When Mn3CoSi4 in R3 is calculated with r²SCAN+rVV10, the shear modulus of elasticity is 108 GPa and the modulus of elasticity is 273 GPa.

When interstitial H in Ag2HgGeTe2S2 in C2 is calculated with a hydrogen-like model (on r²SCAN+rVV10's band mass) (remark: a hydrogen-like estimate), the energy separation between the deepest defect level and the nearest band edge is 0.01 eV and the donor transition level below the conduction band minimum is 0.01 eV.

When Hf3Re2Ag in P4/mmm is calculated with r2SCAN, the compression modulus is 160 GPa.

When AuSc3O6 in #2 is calculated with r2SCAN, the V/N is 11.5 A^3/atom.

We ran PBE0 on Tl4Si5O12 in #15 and found that its ΔE_f is -2.32 eV atom⁻¹.

Experimentally, K2Si4O9 (P-1) has a formation enthalpy of -4310 kJ/mol (298 K, thermochemical tables). We ran r2SCAN on K2Si4O9 in #2 and found that its ΔE_f is -2.86 eV atom⁻¹.

When Y2SiSe in I41/amd is calculated with r2SCAN, the V/N is 24.7 A^3/atom.

When K2BeSnTe4 (301) in #121 is calculated with r²SCAN+rVV10, the surface energy γ is 0.40 J m⁻².

When Fe6Ga2B in #225 is calculated with r2SCAN, the shear modulus of elasticity is 30 GPa and the modulus of elasticity is 83 GPa.

When Sr2Pd10H (110) in #35 (slab: large) is calculated with r2SCAN, the r²SCAN adsorption energy of O is -0.16 eV.

We ran r2SCAN on TiCu3 in #59 and found that its average vacancy-set energy is 1.41 eV.

When the (110) surface of coloradoite (HgTe) (slab: large) is calculated with RPBE (remark: relaxed again to a volume 11% larger than its try's), the DFT-RPBE COOH adsorption energy is 0.79 eV, the DFT-RPBE HCOO adsorption energy is 0.82 eV and the ΔE_COOH* − ΔE_HCOO* calculated with RPBE is -0.033 eV.